Simulation summary

## WOBr2I2 in C2/m, Te substituting for Br, 1 in 10
r2SCAN+rVV10 results
a-axis lattice constant: 13.28 Å
unit-cell edge length b: 3.765 Å
c: 9.124 Å
mean shortest interatomic distance from the doping site: 2.545 Å
change in cell volume per atom: 0.388 %

## Pt5ZnAs in P4/mmm, P substituting for As, 1 in 4
DFT (r2SCAN) results
a-axis lattice constant: 3.919 Å
c: 7.063 Å
average nearest-neighbor distance at the 8-coordinate dopant site: 2.455 Å
change in cell volume per atom: -1.077 %

## hexagonal BaSrPt8B2 in P6/mmm
DFT (r2SCAN) results
a-axis lattice constant: 5.605 Å
c: 7.498 Å

## tetragonal Cu2TlAlSe4 in I-4
DFT (r2SCAN) results
a-axis lattice constant: 5.739 Å
c: 11.47 Å

## trigonal Ga5Al3N5P3 in P3m1, In replacing Ga (site 4 of 5), substituted fraction x = 1/15
DFT (r2SCAN) results
a-axis lattice constant: 3.412 Å
c: 22.70 Å
average nearest-neighbor distance at the 4-coordinate dopant site: 2.322 Å
change in cell volume per atom: 1.246 %

## rhombohedral CoTl2GeO6 in R3, In replacing Ge, substituted fraction x = 1/4
DFT (r2SCAN) results
a-axis lattice constant: 5.427 Å
c: 13.75 Å
average nearest-neighbor distance at the 6-coordinate dopant site: 2.149 Å
change in cell volume per atom: 2.804 %

## orthorhombic K2PdO2 in Cmc21, Na replacing K (18-fold site), substituted fraction x = 1/12
DFT (r2SCAN) results
a-axis lattice constant: 3.122 Å
unit-cell edge length b: 11.07 Å
c: 9.431 Å
average nearest-neighbor distance at the 2-coordinate dopant site: 2.366 Å
change in cell volume per atom: -1.253 %

## hexagonal WRu5 in P-62m
DFT (r2SCAN) results
a-axis lattice constant: 4.730 Å
c: 4.296 Å
theoretical density: 13.75 g cm⁻³
average nearest-neighbour interatomic distance: 2.660 Å
shortest interatomic distance: 2.656 Å

## Mg2Sc3Zr in P4/mmm
DFT (r2SCAN) results
a-axis lattice constant: 3.276 Å
theoretical density: 3.209 g cm⁻³
average nearest-neighbour interatomic distance: 3.180 Å
mean interatomic distance between zirconium and its 12 nearest neighbouring atoms: 3.209 Å

## tetragonal CaRh2Ge2 in I4/mmm
DFT (r2SCAN) results
a-axis lattice constant: 4.140 Å
c: 10.41 Å

## hexagonal LiBC in P63/mmc
DFT (r2SCAN) results
a-axis lattice constant: 2.740 Å
c: 6.990 Å
theoretical density: 2.175 g cm⁻³
average nearest-neighbour interatomic distance: 1.840 Å
shortest interatomic distance: 1.582 Å
observed: a = 2.751, c = 7.055 Å (hexagonal layered, ordered B-C layers, 300 K, x-ray powder diffraction)

## SnSi2N4 in Cc, C substituting for N (site 2 of 4), 1 in 16
hybrid DFT (HSE06) results
a-axis lattice constant: 6.664 Å
unit-cell edge length b: 9.858 Å
c: 5.779 Å
average nearest-neighbor distance at the 2-coordinate dopant site: 1.842 Å
change in cell volume per atom: 1.086 %

## hexagonal GeSi2 in P63/mmc, Mg replacing Si (next to 4 Si), substituted fraction x = 1/24
DFT (r2SCAN) results
a-axis lattice constant: 3.891 Å
c: 19.44 Å
average nearest-neighbor distance at the 4-coordinate dopant site: 2.573 Å
change in cell volume per atom: 1.554 %

## monoclinic WAlO4 in C2/m, Br replacing O (site 2 of 3), substituted fraction x = 1/24
hybrid DFT (HSE06) results
a-axis lattice constant: 9.376 Å
unit-cell edge length b: 5.729 Å
c: 4.688 Å
average nearest-neighbor distance at the 3-coordinate dopant site: 2.367 Å
change in cell volume per atom: 6.082 %

## Ti2NiB2 in P4/mbm, Cu substituting for Ni, 1 in 8
DFT (r2SCAN) results
a-axis lattice constant: 5.540 Å
c: 3.386 Å
average nearest-neighbor distance at the 4-coordinate dopant site: 2.281 Å
change in cell volume per atom: 0.480 %

## tetragonal SrMg2Ir4Si4 in I-42m, Ge replacing Si, substituted fraction x = 1/12
DFT (PBEsol) results
a-axis lattice constant: 6.979 Å
c: 8.054 Å
average nearest-neighbor distance at the 4-coordinate dopant site: 2.459 Å
change in cell volume per atom: 0.493 %

## rhombohedral Ba2BiTaO6, K replacing Bi, substituted fraction x = 1/4
DFT (r2SCAN) results
a-axis lattice constant: 6.077 Å
c: 14.79 Å
average nearest-neighbor distance at the 6-coordinate dopant site: 2.469 Å
change in cell volume per atom: -0.528 %

## hexagonal Ti4GaSiC2 in P-6m2
DFT (r2SCAN) results
a-axis lattice constant: 3.065 Å
c: 13.04 Å

## SrTiPt2Al in I-4m2, Hg substituting for Al, 1 in 5
DFT (r2SCAN) results
a-axis lattice constant: 4.218 Å
c: 11.51 Å
average nearest-neighbor distance at the 4-coordinate dopant site: 2.795 Å
change in cell volume per atom: 1.136 %

## SrBi2Al2O7 in R32, Si substituting for Bi, 1 in 8
hybrid DFT (HSE06) results
a-axis lattice constant: 5.402 Å
c: 23.50 Å
average nearest-neighbor distance at the 3-coordinate dopant site: 1.633 Å
change in cell volume per atom: -1.233 %

## La5SnTe4 in I4/m
DFT (r2SCAN) results
a-axis lattice constant: 10.32 Å
c: 6.514 Å

## monoclinic MgBe2S3 in Cc, Se replacing S (next to 2 Be), substituted fraction x = 1/18
DFT (r2SCAN) results
a-axis lattice constant: 6.289 Å
unit-cell edge length b: 11.01 Å
c: 6.216 Å
average nearest-neighbor distance at the 2-coordinate dopant site: 2.205 Å
change in cell volume per atom: 0.888 %

## trigonal AgAlS2 in P3m1, Ga replacing Ag, substituted fraction x = 1/9
hybrid DFT (HSE06) results
a-axis lattice constant: 3.525 Å
c: 6.913 Å
average nearest-neighbor distance at the 4-coordinate dopant site: 2.759 Å
change in cell volume per atom: 1.111 %

## AlB2-type MgB2, S replacing B, substituted fraction x = 1/48
DFT (r2SCAN) results
a-axis lattice constant: 3.081 Å
c: 3.527 Å
average nearest-neighbor distance at the 3-coordinate dopant site: 1.947 Å
change in cell volume per atom: 1.305 %

## tavorite VPO4F, Fe replacing vanadium, substituted fraction x = 1/4
DFT (PBEsol) results
a-axis lattice constant: 7.209 Å
unit-cell edge length b: 7.180 Å
c: 7.211 Å
average nearest-neighbor distance at the 6-coordinate dopant site: 1.968 Å
change in cell volume per atom: 0.547 %

## monoclinic Mg5La2Y in C2/m, Hf replacing Y, substituted fraction x = 1/4
DFT (PBEsol) results
a-axis lattice constant: 7.228 Å
unit-cell edge length b: 7.223 Å
c: 8.891 Å
average nearest-neighbor distance at the 8-coordinate dopant site: 3.036 Å
change in cell volume per atom: -1.668 %

## orthorhombic BaTiO3 in Amm2, Er replacing Ti, substituted fraction x = 1/8
DFT (PBEsol) results
a-axis lattice constant: 3.985 Å
unit-cell edge length b: 5.714 Å
c: 5.737 Å
average nearest-neighbor distance at the 6-coordinate dopant site: 2.128 Å
change in cell volume per atom: 2.968 %

## orthorhombic Ga2MnWO8 in Cmmm, Sn replacing Ga, substituted fraction x = 1/8
DFT (r2SCAN) results
a-axis lattice constant: 6.362 Å
unit-cell edge length b: 6.634 Å
c: 5.884 Å
average nearest-neighbor distance at the 6-coordinate dopant site: 2.038 Å
change in cell volume per atom: 1.644 %

## orthorhombic NiCu3Al4 in Cmmm
DFT (r2SCAN) results
remark: doubtful: the k-mesh, or the interpolation on it, may be too coarse
a-axis lattice constant: 5.959 Å
unit-cell edge length b: 11.61 Å
c: 2.899 Å

## tetragonal VMoN in P4/nmm
DFT (r2SCAN) results
a-axis lattice constant: 2.904 Å
c: 7.867 Å
theoretical density: 8.053 g cm⁻³
average nearest-neighbour interatomic distance: 2.063 Å
shortest interatomic distance: 2.062 Å

## rhombohedral GeSi8C in R3m, Pb replacing Si (site 1 of 8), substituted fraction x = 1/32
DFT (r2SCAN) results
a-axis lattice constant: 3.754 Å
c: 46.24 Å
average nearest-neighbor distance at the 4-coordinate dopant site: 2.538 Å
change in cell volume per atom: 2.079 %

## delafossite AgInO2 in R-3m, Ta replacing Ag, substituted fraction x = 1/7
DFT (r2SCAN) results
a-axis lattice constant: 3.295 Å
c: 19.10 Å
average nearest-neighbor distance at the 2-coordinate dopant site: 1.947 Å
change in cell volume per atom: 1.406 %